How well do first-principles methods describe BCl (P42/nmc)?

Lattice constant c: calculated: HSE06+D3 5.57 Å | lab: 5.45 Å (diffraction)
Lattice constant a: calculated: HSE06+D3 8.287 Å | lab: 8.09 Å (single crystal, single-crystal X-ray diffraction)